formula  symmetry  case  theory  remark  result  experiment
spinel Al2CdSe4  -  -  HSE06  -  calculated direct gap Eg^dir 2.46 eV; calculated E_gap with SO coupling 2.32 eV  Al2CdSe4 (I-4): band gap 3.07 eV (single crystal, 85 K, transmittance and reflectance)
Fe2Co3Si  Cmmm  -  r2SCAN+DMFT at 600 K with a fixed double counting  -  relative change in resistivity for a tenfold reduction in the assumed scattering rate 12 %; DMFT power factor in the paramagnetic state at 600 K 2.2 μW/(cm K²); paramagnetic DMFT electronic thermal conductivity at 600 K 10.4 W/m·K  -
AuTl8  #139  (310) surface  PBEsol  -  γ_surf 0.35 J m⁻²  -
GaK3Te3  #14  -  r²SCAN  -  average volume per atom 39.2 A^3/atom  -
HfTi5C3  C2/m  (10-1) surface  r²SCAN  -  vacuum work function 3.49 eV  -
BaGaIO6  P312  -  r²SCAN  -  largest eigenvalue of κ_lat (r2SCAN, phonon BTE, T = 300 K) 7.04 W/m·K  -
α-IrV  -  -  r²SCAN  the magnetic order is undecided  maximum local moment m_max 0.28 μ_B; net magnetization 0.00 T; magnitude of the spin polarization at the Fermi level 0.00 %; ferromagnetic stabilization energy relative to the lowest competing magnetic order -1 meV per magnetic atom  -
CdNb2Ru3  #123  -  r²SCAN  -  elastic shear modulus 91 GPa; Young modulus 235 GPa  -